Computed values

PBEsol run on monoclinic Lu₆P₃TeSe₂ in C2/m finished: E_f = -1.63 eV per atom
GW (G₀W₀@HSE06) run on SrHfO3 in Cmcm, on the lattice of SrPtO3 finished: calculated min. direct gap = 5.275 eV [measured: SrHfO3 (Pnma): band gap = 6.1 eV (film, spectroscopic ellipsometry)]